Q: What does HSE give for Fe₇Pt [#229]?
A: The largest single-site spin moment (m_max) is 3.182 Bohr magnetons.

Q: What does HSE give for CmO₂ [#225]?
A: The largest single-site spin moment (m_max) is 6.031 Bohr magnetons.

Q: What does GGA-PBEsol give for HNiOCl [R3m]?
A: The largest single-site spin moment (m_max) is 1.524 Bohr magnetons.

Q: What does r²SCAN give for a 2D sheet of AgP₂VS₆ (remark: not the ground state)?
A: The largest single-site spin moment (m_max) is 1.837 Bohr magnetons.

Q: What does SCAN+rVV10 give for the (010) surface of Na2CrF4 [P21/c] (18.7 Å film)?
A: The largest single-site spin moment (m_max) is 3.723 Bohr magnetons.

Q: What does PBEsol+U give for Li₂CrCl₄ [#15] (remark: not the ground state)?
A: The largest single-site spin moment (m_max) is 3.748 Bohr magnetons.

Q: What does r²SCAN give for the (11-20) surface of RbLiRhF6 [P312] (7.9 Å film)?
A: The largest single-site spin moment (m_max) is 0.617 Bohr magnetons.

Q: What does r²SCAN give for a double perovskite Ca₂ScOsO₆(010) slab (t_film = 11.2 Å) (remark: not the ground state)?
A: The largest single-site spin moment (m_max) is 1.574 Bohr magnetons.

Task: estimate the LDA result for neutral V_In (site 1 of 2) in In₂GaAl₄P₇ [#8] (28 atoms per supercell).
Answer: largest single-site spin moment (m_max) 0.400 Bohr magnetons

Task: estimate the vdW-DF-cx result for Ti₂VO₅ [#15] (remark: doubtful: the moment doesn't fit the electron count, so bands are partly filled on this k-mesh).
Answer: largest single-site spin moment (m_max) 2.090 Bohr magnetons

Task: estimate the r²SCAN result for Heusler FeCo₂Ge [#225].
Answer: largest single-site spin moment (m_max) 3.142 Bohr magnetons

Task: estimate the GGA-PBEsol result for a SrFeO₆I(112̄0) slab [#149] (t_film = 10.4 Å) (remark: not the ground state; doubtful: two programs disagree under PBEsol).
Answer: largest single-site spin moment (m_max) 2.829 Bohr magnetons

Task: estimate the r2SCAN+rVV10 result for Hf₂Zr₂VS₁₀ [#12].
Answer: largest single-site spin moment (m_max) 1.082 Bohr magnetons

Task: estimate the GGA-PBEsol result for Mn substituting for Ti (site 2 of 2) in La4Ti3O12 [R-3] (1 in 6) (remark: doubtful: differences from other cells or methods may come from unequal k-meshes, smearings or other settings).
Answer: largest single-site spin moment (m_max) 2.402 Bohr magnetons

Task: estimate the GGA-PBEsol result for CuSeO4 [C2/c].
Answer: largest single-site spin moment (m_max) 0.613 Bohr magnetons
When CuSeO4 (Pnma) is measured, the ordered moment is 0.9 μB (for Cu, give or take 0.1, at 7.2 K, by neutron diffraction, on a powder).

Task: estimate the LDA result for PuOI [P4/nmm].
Answer: largest single-site spin moment (m_max) 4.647 Bohr magnetons

Q: What does r²SCAN give for BaCuO₆I [#149]?
A: The largest single-site spin moment (m_max) is 1.008 Bohr magnetons.

Q: What does GGA-PBEsol give for K₂Mn₃S₄ [#13] (remark: not the ground state)?
A: The largest single-site spin moment (m_max) is 4.213 Bohr magnetons.

Q: What does GGA-PBEsol give for Sc2MnNiO6 [P21/c] (remark: not the ground state)?
A: The largest single-site spin moment (m_max) is 2.573 Bohr magnetons.

Task: estimate the GGA-PBEsol result for Cs₂UBr₆ [#225].
Answer: largest single-site spin moment (m_max) 1.928 Bohr magnetons

Q: What does PBEsol+SOC give for Mg₂CuTeO₆ [#1]?
A: The largest single-site spin moment (m_max) is 0.594 Bohr magnetons and the max. abs. orbital moment on a single atom is 0.063 Bohr magnetons.

Task: estimate the optB88-vdW result for LaCrS₃ [#62].
Answer: largest single-site spin moment (m_max) 3.013 Bohr magnetons

Q: What does r²SCAN give for C_P in KPbP [#186] (dopant: C, 25%) (remark: doubtful)?
A: The largest single-site spin moment (m_max) is 0.669 Bohr magnetons.

Q: What does GGA-PBEsol give for SrCuF4 [I4/mcm]?
A: The largest single-site spin moment (m_max) is 0.709 Bohr magnetons.

Task: estimate the mBEEF result for neutral V_Ba in Ba₂PdSe [#166] (28 atoms per supercell).
Answer: largest single-site spin moment (m_max) 0.202 Bohr magnetons

Q: What does HSE give for a MnBiS₂Cl(010) slab [#62] (t_film = 3.8 Å) (remark: not the ground state)?
A: The largest single-site spin moment (m_max) is 4.483 Bohr magnetons.

Q: What does N12 give for Sn_In in AgInGeS₄ [#82] (1 of 5 replaced)?
A: The largest single-site spin moment (m_max) is 0.156 Bohr magnetons.

Q: What does HISS give for a 2D sheet of HfV₂SnS₈ [#6] (layer count 2)?
A: The largest single-site spin moment (m_max) is 1.113 Bohr magnetons.

Q: What does r2SCAN+D3(BJ) give for Ti_Y in delafossite YCuO₂ [#166] (1 of 7 replaced) (remark: doubtful: the run may have ended in a false, metastable or unconverged electronic or spin state)?
A: The largest single-site spin moment (m_max) is 0.725 Bohr magnetons.

Q: What does BEEF-vdW give for La2NiRuO6 [P21/c]?
A: The largest single-site spin moment (m_max) is 1.511 Bohr magnetons.

Task: estimate the HISS result for a K₂AgVSe₄(100) slab [#70] (t_film = 4.4 Å).
Answer: largest single-site spin moment (m_max) 2.505 Bohr magnetons

Task: estimate the r²SCAN result for a thin film exposing the (101) face of La₃Ti₂N₆ (approximately 8 Å thick, indexed in the ordered unit cell, with Cr on the outermost Ti sites).
Answer: largest single-site spin moment (m_max) 1.315 Bohr magnetons